DFT results

- PbGe$_2$Si$_2$ (space group Imm2): PET-OMAD-S (machine-learned potential) mean atomic volume 25 A^3/atom
- Ru3TiAl2 (space group P-3m1): DFT (LDA) mean atomic volume 13 A^3/atom
- Sc$_6$SiGe$_2$Se$_3$ (space group C2/m): DFT-PBEsol mean atomic volume 20 A^3/atom
- Pd4Ge (space group Cmmm): DFT (r2SCAN) mean atomic volume 16 A^3/atom
- Nb$_2$MoRu$_9$ (space group P-3m1): DFT-PBEsol mean atomic volume 14 A^3/atom
- SrMg$_2$H$_6$ (space group P-31m): PET-MAD-S 1.6 (machine-learned potential) mean atomic volume 13 A^3/atom
- TaW2Nb (space group Pm): DFT (r2SCAN) mean atomic volume 17 A^3/atom
- GaAl$_5$Sb$_5$As (space group Cm): hybrid DFT (HSE06) mean atomic volume 28 A^3/atom
- CuIrS$_2$ (space group P2$_1$/m): DFT (LDA) mean atomic volume 17 A^3/atom
- Al$_2$IClBr$_4$ (space group P1): PET-OMat-S+D3(BJ) (machine-learned potential) mean atomic volume 28 A^3/atom
- ordered Sn$_{1.5}$Ge$_{1.5}$Pb$_2$ (space group R3m): hybrid DFT (HSE06) mean atomic volume 34 A^3/atom
- rhombohedral Bi2Se3 (space group R-3m), +2.4% uniaxial strain along [11-20]: GFN1-xTB (tight binding) mean atomic volume 26 A^3/atom; vs experiment: unstrained Bi2Se3 (R-3m): volume 28.38 Å³/atom (diffraction)
- Sr$_2$AuSb (space group Fm-3m): TPSS mean atomic volume 31 A^3/atom
- Mg6PtGa2 (space group P-62m): DFT (r2SCAN) mean atomic volume 19 A^3/atom
- KNa2Au3SbP (space group R3m), +1.6% biaxial strain in the (0001) plane: hybrid DFT (HSE06) mean atomic volume 26 A^3/atom
- Ta$_4$Mo (space group R-3m): DFT-PBEsol mean atomic volume 17 A^3/atom
- CoPt$_2$ (space group C2/m): hybrid DFT (HSE06) mean atomic volume 15 A^3/atom
- W$_2$SiP (space group P4mm): DFT (r2SCAN) mean atomic volume 14 A^3/atom
- CaZr2Pt3 (space group P4/mmm): DFT (r2SCAN) mean atomic volume 20 A^3/atom
- sulfur (space group Cmme), at 4 GPa: rVV10 mean atomic volume 21 A^3/atom; vs experiment: S (Fddd) at ambient pressure: volume 26.15 Å³/atom (293 K, diffraction)
- ordered Sc$_{0.75}$Al$_{0.25}$N (space group Cmmm): DFT-PBEsol mean atomic volume 10 A^3/atom
- SrCa$_3$Pb$_6$Ga$_2$ (space group R3m): DFT-PBEsol mean atomic volume 29 A^3/atom
- Mg$_2$InBi (space group P4/mmm): HSE12s mean atomic volume 25 A^3/atom
- Mg2Zn4S5Se (space group Pmm2): BEEF-vdW mean atomic volume 18 A^3/atom